DFT results

Task: estimate the r2SCAN meta-GGA result for orthorhombic Mo2NiRh [Pmmn].
Answer: DOS within ~0.4 eV of EF 0.690 states/eV per atom

Q: What does r2SCAN+D4 give for rhombohedral AlAsHRb [R3m]?
A: The calculated bandgap is 2.5 eV.

Task: estimate the r2SCAN meta-GGA result for tetragonal Au2CuPdPt2Ti2 [P-4m2] (m/n superlattice, m = 1, n = 1).
Answer: cell volume per atom 15 Å^3/atom

Experiment gives NiGe (Pnma) a volume of 13.40 Å³/atom (diffraction).
Q: What does PET-OMat-S (machine-learned potential) give for hexagonal NiGe (nickel monogermanide) [P6/mmm]?
A: The cell volume per atom is 14 Å^3/atom.

Q: What does HSE06 hybrid DFT give for orthorhombic ordered K0.5Na0.5NbO3 [Pmma] (m/n superlattice, m = 2, n = 2)?
A: The E_form is -2.6 eV atom⁻¹.

Q: What does r2SCAN meta-GGA give for monoclinic MgMnO8W2 [P2] (m/n superlattice, m = 1, n = 1) (remark: not the ground state)?
A: The cell volume per atom is 11 Å^3/atom.

Q: What does DFT-LDA give for hexagonal GaOTi2 [P63/mmc]?
A: The DOS within ~0.4 eV of EF is 0.643 states/eV per atom.

Task: estimate the PBEsol+DMFT result for trigonal Ni6PdPt [P-3m1] (m/n superlattice, m = 2, n = 2).
Answer: largest screened d-shell local moment in the paramagnetic phase 0.439 μ_B, maximum short-time (τ = 0) d-shell moment 1.054 μ_B and quasiparticle mass enhancement 1/Z 2.393

Q: What does HSE06 hybrid DFT give for monoclinic ordered LuTa0.5Nb0.5O4 [C2] (m/n superlattice, m = 1, n = 1)?
A: The cell volume per atom is 12 Å^3/atom.

Q: What does DFT-LDA give for LiTaFeSn [F-43m]?
A: The calculated bandgap is 0.9 eV.

Experimentally, Cr2N (P-31m) has a volume of 9.97 Å³/atom (diffraction).
Task: estimate the DFT-LDA result for beta-chromium heminitride.
Answer: cell volume per atom 9 Å^3/atom

Task: estimate the DFT (PBEsol) result for La2CoNi [P-6m2] (4 + 4 superlattice) (remark: doubtful).
Answer: net spin moment 0.1 μB per atom

Q: What does r2SCAN meta-GGA give for D022 tantalum trialuminide?
A: The DOS within ~0.4 eV of EF is 0.166 states/eV per atom.

Task: estimate the vdW-DF-C09 result for tetragonal Cd2NbZn [P4/mmm] (remark: doubtful: it includes the strain energy of another functional's geometry).
Answer: E_form 0.0 eV atom⁻¹

When FeSi2 (P4/mmm) is measured, the volume is 12.88 Å³/atom (diffraction).
Task: estimate the DFT (PBEsol) result for α-iron disilicide.
Answer: cell volume per atom 12 Å^3/atom

In experiments on ZnO (P63mc), the C44 is 42.5 GPa (at room temperature, on a single crystal), the Poisson's ratio is 0.357 (wurtzite, single crystal, 293 K, Hill average from single-crystal constants, ultrasonic pulse), the longitudinal speed of sound is 6350 m/s, the transverse speed of sound is 2945 m/s (single crystal, thickness shear mode) and the Debye temperature is 416 K (wurtzite, calorimetric, low-temperature limit).
Task: estimate the r2SCAN meta-GGA result for wurtzite zinc monoxide [P63mc].
Answer: C44 38.07 GPa, Voigt-Reuss-Hill Poisson ratio ν_VRH 0.372, speed of sound (longitudinal, polycrystalline) 6.002 km/s, polycrystalline shear wave velocity 2.709 km/s and elastic-constant Debye temperature TD 399.4 K

Q: What does DFT (PBEsol) give for orthorhombic CoIr7Ni4 [Cmmm]?
A: The cell volume per atom is 13 Å^3/atom.

Q: What does PBEsol+DMFT give for CaNiSnGe2 [I4mm]?
A: The largest screened d-shell local moment in the paramagnetic phase is 0.045 μ_B, the maximum short-time (τ = 0) d-shell moment is 0.959 μ_B and the quasiparticle mass enhancement 1/Z is 1.068.

Q: What does DFT (PBEsol) give for orthorhombic IrNb2PtSi2 [Pmc21] (m/n superlattice, m = 1, n = 1)?
A: The cell volume per atom is 15 Å^3/atom.

Task: estimate the MACE-MPA-0 (machine-learned potential) result for alpha′-Ag3In [Pm-3m].
Answer: E_form 0.0 eV atom⁻¹

Task: estimate the PET-OMat-S (machine-learned potential) result for LaCoCuSi2 [P4/nmm].
Answer: C44 72.89 GPa, largest normal-mode wavenumber at the simulation cell's Brillouin-zone center 309.1 cm^-1, Voigt-Reuss-Hill Poisson ratio ν_VRH 0.306, speed of sound (longitudinal, polycrystalline) 5.280 km/s, polycrystalline shear wave velocity 2.790 km/s and elastic-constant Debye temperature TD 364.4 K

As measured, PtGe2 (Pnnm) has a band gap of 0 eV (metallic, no gap).
Task: estimate the r2SCAN meta-GGA result for cubic PtGe2 (platinum digermanide) [Fm-3m].
Answer: calculated bandgap 0.0 eV

Task: estimate the rev-vdW-DF2 result for NbS2H [R3m].
Answer: bulk modulus B 65 GPa

When Pd3Ti (Pm-3m) is measured, the volume is 13.94 Å³/atom (diffraction).
Q: What does PET-OMAD-S (machine-learned potential) give for L12 Pd3Ti?
A: The cell volume per atom is 14 Å^3/atom.